Simulation summary

## Na2UF6 (space group P-1)
r2SCAN+U results
remark: the magnetic order is undecided
net moment: 0.22 μB/atom

## Nb2Br7Cl (space group Cc)
r2SCAN+D4 results
volume: 28.4 Å³/atom

## Ba2YPaO6 (space group Fm-3m)
r2SCAN meta-GGA results
density: 6.73 g/cm³
energy above competing phases: 33 meV/atom
cohesive energy: 6.77 eV/atom

## Be7Se2I10 (space group C222)
HSE06 hybrid DFT results
computed band gap: 4.16 eV

## NbOsSb (space group F-43m)
r2SCAN meta-GGA results
density: 11.28 g/cm³
energy above competing phases: -149 meV/atom
cohesive energy: 6.09 eV/atom

## Dy3TiBi5 (space group P6_3/mcm), U: 5, valence: 3
r2SCAN+U, with Dy³⁺ and U = 5 eV results
position of the highest filled 4f level by r2SCAN+U: -5.7 eV
position of the lowest empty 4f level by r2SCAN+U: 0.7 eV

## KAgFe2O4 (space group P-3m1)
r2SCAN+U results
density: 5.35 g/cm³
energy above competing phases: 64 meV/atom

## Zr6CuAl (space group Fm-3m)
GGA-PBEsol results
energy of formation: -0.16 eV/atom

## Nb7Si2O11 (space group P-3m1)
GGA-PBEsol results
net moment: 0.00 μB/atom

## NaScTi2O6 (space group Pmc21)
r2SCAN meta-GGA results
volume: 10.4 Å³/atom

## YRh3Si2 (space group Imma)
r2SCAN meta-GGA results
volume: 15.7 Å³/atom

## Cr2TaO6 (space group P4_2/mnm)
r2SCAN meta-GGA results
density: 6.81 g/cm³
energy above competing phases: 10 meV/atom
cohesive energy: 6.16 eV/atom
states at Fermi level: 0.22 per eV per atom

## Li2Mg2HfO5 (space group C2/m)
r2SCAN meta-GGA results
volume: 9.7 Å³/atom

## ferric iodide (space group R-3)
r2SCAN+rVV10 results
density: 5.24 g/cm³
cohesive energy: 2.61 eV/atom

## K2CuBN2 (space group I4/mmm)
r2SCAN meta-GGA results
density: 2.83 g/cm³
energy above competing phases: 80 meV/atom
cohesive energy: 4.02 eV/atom

## table salt
GGA-PBE results
computed least direct gap: 5.00 eV
lab value: band gap = 8.8 eV (single crystal, approximate, from Wannier-Mott exciton series limit)

## TiNb3S6 (space group P6_322)
r2SCAN meta-GGA results
mean voltage with Li down to 0.05 V: 1.05 V
capacity for Li down to 0.05 V: 620 mAh/g
change of volume with Li down to 0.05 V: 90 %

## NaHfSe2 (space group P-3m1)
r2SCAN meta-GGA results
energy of formation: -1.44 eV/atom

## Zr6CI12 (space group R-3)
r2SCAN+rVV10 results
density: 5.60 g/cm³
energy above competing phases: -4 meV/atom
cohesive energy: 4.32 eV/atom

## BiSeI (space group P63mc)
HSE06+D3 results
volume: 32.5 Å³/atom
lab value: BiSeI (Pnma): volume = 32.34 Å³/atom (293 K, diffraction)

## AgMnF3 (space group I4/mcm)
HSE06 hybrid DFT results
energy of formation: -2.18 eV/atom

## YCuSi (space group P-62m)
GGA-PBE results
shear modulus: 57 GPa
Young's modulus: 144 GPa

## Mn3CrO4 (space group P-42m)
r2SCAN+U results
largest atomic moment: 4.05 μB
magnetisation: 0.12 T
lead of parallel spins over the best other order: -155.4 meV per magnetic atom

## Ca3Fe2Si3O12 garnet
r2SCAN+U results
energy of formation: -2.97 eV/atom
lab value: formation enthalpy = -5771 kJ/mol (andradite, 298.15 K)